Calculated properties

CsCl-type YZn by PBEsol → calculated density 5.867 g cm⁻³, average distance from each atom to its closest neighbor 3.050 Å, unit-cell parameter a 3.521 Å, mean bond length between the Y site and its 8 nearest neighbours 3.050 Å [experiment: a = 3.56 Å (diffraction)]
Zr2NiSi (P21/m, monoclinic) by r2SCAN → calculated density 6.395 g cm⁻³, average distance from each atom to its closest neighbor 2.524 Å, unit-cell parameter a 5.372 Å, b-axis lattice constant 3.691 Å, c 7.541 Å, lattice parameter β (conventional cell) 110.8 deg
Hf3CP2 (Immm, orthorhombic) by r2SCAN → calculated density 10.47 g cm⁻³, average distance from each atom to its closest neighbor 2.437 Å, unit-cell parameter a 3.483 Å, b-axis lattice constant 5.068 Å, c 10.95 Å, mean bond length between the P site and its 6 nearest neighbours 2.606 Å
Rb2Mg2SbBi (P4mm) by r2SCAN → calculated density 4.348 g cm⁻³, average distance from each atom to its closest neighbor 3.221 Å, unit-cell parameter a 4.929 Å, c 8.649 Å, mean bond length between the Rb site and its 13 nearest neighbours 3.996 Å
quaternary Heusler MnCoNiSn, biaxial ε_∥ = -1%, (001) plane by r2SCAN → calculated density 8.864 g cm⁻³, average distance from each atom to its closest neighbor 2.607 Å, minimum first-shell coordination distance d_min of Mn 2.607 Å, longest Mn–neighbour distance in the first coordination sphere 2.607 Å, perpendicular strain ε_⊥ along the (001) normal 1.201 %
Sr2Zn2In2Cd3Ga (C2) by r2SCAN → calculated density 6.403 g cm⁻³, average distance from each atom to its closest neighbor 2.817 Å, unit-cell parameter a 6.446 Å, b-axis lattice constant 11.76 Å, c 6.447 Å, lattice parameter β (conventional cell) 90.18 deg
Cd6Te5Se (Cm, monoclinic) by HSE06 → calculated density 5.624 g cm⁻³, average distance from each atom to its closest neighbor 2.781 Å, unit-cell parameter a 22.68 Å, b-axis lattice constant 4.590 Å, c 7.947 Å, lattice parameter β (conventional cell) 96.67 deg
FeCo5Te6 (R-3, rhombohedral) by r2SCAN → calculated density 8.975 g cm⁻³, average distance from each atom to its closest neighbor 2.591 Å, unit-cell parameter a 6.694 Å, c 15.96 Å, average nearest-neighbor distance around Co (CN = 8) 2.614 Å, average nearest-neighbor distance around Fe (CN = 8) 2.612 Å
BaHgGa2Al (I-4m2, tetragonal) by r2SCAN → calculated density 7.095 g cm⁻³, average distance from each atom to its closest neighbor 2.840 Å, unit-cell parameter a 4.562 Å, c 11.34 Å, mean bond length between the Hg site and its 4 nearest neighbours 2.746 Å
BeCd2S2Se (Imm2) by r2SCAN → calculated density 4.673 g cm⁻³, average distance from each atom to its closest neighbor 2.380 Å, unit-cell parameter a 3.877 Å, b-axis lattice constant 3.936 Å, c 17.56 Å, mean bond length between the Be site and its 4 nearest neighbours 2.252 Å
Be3ZnSe4 (P-43m), +0.5% biaxial strain in the (110) plane by r2SCAN → calculated density 4.531 g cm⁻³, average distance from each atom to its closest neighbor 2.279 Å, minimum first-shell coordination distance d_min of Be 2.261 Å, longest Be–neighbour distance in the first coordination sphere 2.269 Å, perpendicular strain ε_⊥ along the (110) normal -0.270 %
Be5S4Te (I-4m2) by r2SCAN → calculated density 3.137 g cm⁻³, average distance from each atom to its closest neighbor 2.158 Å, unit-cell parameter a 3.568 Å, c 25.02 Å, mean bond length between the Be site and its 4 nearest neighbours 2.182 Å
SrZnInGe2 (Imm2) by r2SCAN → calculated density 5.961 g cm⁻³, average distance from each atom to its closest neighbor 2.715 Å, unit-cell parameter a 4.352 Å, b-axis lattice constant 4.962 Å, c 10.65 Å, mean first-shell distance at the Ge site 2.731 Å
MgTaF6 (Fm-3m, cubic) by r2SCAN → calculated density 4.295 g cm⁻³, average distance from each atom to its closest neighbor 1.974 Å, unit-cell parameter a 7.903 Å, mean bond length between the Mg site and its 6 nearest neighbours 1.973 Å
PtPd3 (I4/mmm) by r2SCAN → calculated density 14.26 g cm⁻³, average distance from each atom to its closest neighbor 2.764 Å, unit-cell parameter a 3.922 Å, c 7.790 Å, minimum Pt–neighbor distance d_min 2.764 Å
Sr2Ag4AlPbGe2 (C2, monoclinic) by r2SCAN → calculated density 7.139 g cm⁻³, average distance from each atom to its closest neighbor 2.781 Å, unit-cell parameter a 6.217 Å, b-axis lattice constant 11.94 Å, c 6.193 Å, lattice parameter β (conventional cell) 93.42 deg
Be3Zn5S7Se (P3m1, trigonal) by r2SCAN → calculated density 3.784 g cm⁻³, average distance from each atom to its closest neighbor 2.220 Å, unit-cell parameter a 3.698 Å, c 24.36 Å, mean bond length between the Be site and its 4 nearest neighbours 2.195 Å
Ca3MgC8 (Immm, orthorhombic) by r2SCAN → calculated density 2.063 g cm⁻³, average distance from each atom to its closest neighbor 1.641 Å, unit-cell parameter a 5.937 Å, b-axis lattice constant 6.258 Å, c 10.43 Å, average nearest-neighbor distance around Mg (CN = 2) 2.341 Å
Ga2InN2As (P3m1, trigonal) by r2SCAN → calculated density 6.062 g cm⁻³, average distance from each atom to its closest neighbor 2.101 Å, unit-cell parameter a 3.563 Å, c 8.898 Å, mean bond length between the In site and its 4 nearest neighbours 2.179 Å
Fe5W3 (R32, rhombohedral) by r2SCAN → calculated density 13.14 g cm⁻³, average distance from each atom to its closest neighbor 2.419 Å, unit-cell parameter a 6.628 Å, c 8.280 Å, mean bond length between the W site and its 14 nearest neighbours 2.746 Å
Ti3SnO8 (Immm, orthorhombic) by r2SCAN → calculated density 4.984 g cm⁻³, average distance from each atom to its closest neighbor 1.962 Å, unit-cell parameter a 6.032 Å, b-axis lattice constant 6.564 Å, c 6.568 Å, average nearest-neighbor distance around Ti (CN = 6) 1.967 Å
ScNiGe (P63mc, hexagonal) by r2SCAN → calculated density 6.284 g cm⁻³, average distance from each atom to its closest neighbor 2.502 Å, unit-cell parameter a 4.095 Å, c 6.415 Å, mean bond length between the Ge site and its 10 nearest neighbours 2.713 Å
CdBeSe2 (Cm, monoclinic) by r2SCAN → calculated density 5.187 g cm⁻³, average distance from each atom to its closest neighbor 2.344 Å, unit-cell parameter a 13.08 Å, b-axis lattice constant 3.918 Å, c 7.063 Å, lattice parameter β (conventional cell) 98.61 deg
ZrSn2N4 (R3m, rhombohedral) by r2SCAN → calculated density 6.812 g cm⁻³, average distance from each atom to its closest neighbor 2.117 Å, unit-cell parameter a 6.427 Å, c 15.73 Å, mean first-shell distance at the Sn site 2.182 Å
In3Al2Sb2As3 (R3m) by r2SCAN → calculated density 4.999 g cm⁻³, average distance from each atom to its closest neighbor 2.597 Å, unit-cell parameter a 4.331 Å, c 53.16 Å, mean bond length between the Sb site and its 4 nearest neighbours 2.713 Å
Sc2Sn (I4/mmm, tetragonal) by PBEsol → calculated density 5.185 g cm⁻³, average distance from each atom to its closest neighbor 3.057 Å, unit-cell parameter a 3.536 Å, c 10.69 Å, mean bond length between the Sc site and its 14 nearest neighbours 3.276 Å
NbMnIrNi (Pmmm, orthorhombic) by r2SCAN → calculated density 11.98 g cm⁻³, average distance from each atom to its closest neighbor 2.669 Å, unit-cell parameter a 3.744 Å, b-axis lattice constant 3.805 Å, c 3.878 Å, mean bond length between the Nb site and its 12 nearest neighbours 2.694 Å
ZnAgGaSe2S (P1, triclinic) by HSE06 → calculated density 5.133 g cm⁻³, average distance from each atom to its closest neighbor 2.378 Å, unit-cell parameter a 6.976 Å, b-axis lattice constant 6.992 Å, c 7.079 Å, mean bond length between the Zn site and its 4 nearest neighbours 2.429 Å
Na2CuSiS2Se2 (Fmm2, orthorhombic) by r2SCAN → calculated density 3.164 g cm⁻³, average distance from each atom to its closest neighbor 2.329 Å, unit-cell parameter a 7.259 Å, b-axis lattice constant 7.790 Å, c 13.35 Å, mean bond length between the Cu site and its 4 nearest neighbours 2.359 Å
Mg2Zn3SSe4 (R3m) by r2SCAN → calculated density 4.200 g cm⁻³, average distance from each atom to its closest neighbor 2.440 Å, unit-cell parameter a 4.044 Å, c 49.63 Å, mean bond length between the Mg site and its 4 nearest neighbours 2.511 Å
In4AlPBi4 (I-4m2, tetragonal) by r2SCAN → calculated density 6.532 g cm⁻³, average distance from each atom to its closest neighbor 2.782 Å, unit-cell parameter a 4.595 Å, c 32.58 Å, mean bond length between the Bi site and its 4 nearest neighbours 2.860 Å
Li2InAlTe4 (I-4, tetragonal) by HSE06 → calculated density 4.382 g cm⁻³, average distance from each atom to its closest neighbor 2.682 Å, unit-cell parameter a 6.423 Å, c 12.24 Å, average nearest-neighbor distance around Li (CN = 4) 2.766 Å